When trigonal C1 Ge3 Si2 in P3m1 (+4.5% shear deformation between [11-20] and [0001]) is calculated with MS1, the calculated band gap is 0.00 eV.
When rhombohedral Fe-Sn compound Fe₃Sn₂ in R-3m (at 4.5 GPa) is calculated with PBEsol+DMFT, the calculated band gap is 0.00 eV.
Experiment gives unstrained CdTiO3 (Pnma) a band gap of 2.8 eV (powder, diffuse reflectance). We ran optB88-vdW on CdTiO3 in Pnma (+1.6% uniaxial strain along [001]) and found that its calculated band gap is 2.20 eV.
We ran HSE06 on W2ZnC in R-3m and found that its calculated band gap is 0.00 eV.